CaO6V2 [C2/m]; HSE06; computed least direct gap 4.52 eV
Bi3InTe6 [R3m]; HSE06+D3; computed least direct gap 0.76 eV; density 7.92 g/cm³; energy above competing phases 7 meV/atom
SrCaYBiO6 [P21]; HSE06; computed least direct gap 4.03 eV; computed band gap with spin-orbit coupling 3.86 eV
CdLi2S4Sn [Pmn21]; HSE06; computed least direct gap 3.10 eV; vs experiment: band gap = 3.26 eV (powder, diffuse reflectance)